Q: What does r²SCAN give for monoclinic ordered PbS₀.₂₅Se₀.₅Te₀.₂₅ (space group P2/m)?
A: The V/N is 30.1 A^3/atom.

Q: What does LAK give for FeB-type HfSi (space group Pnma) (+1.5% biaxial strain in the (100) plane)?
A: The electronic DOS in a window of about ±0.2 eV centered on the Fermi energy is 0.200 states/eV per atom.

Q: What does r²SCAN give for alpha-SnS (pressurized to 4 GPa)?
A: The V/N is 22.8 A^3/atom.
In experiments on SnS (Pnma) at ambient pressure, the volume is 24.54 Å³/atom (diffraction).

Task: estimate the r²SCAN result for rhombohedral ordered Cd₀.₄Hg₀.₆S (space group R3m).
Answer: V/N 25.8 A^3/atom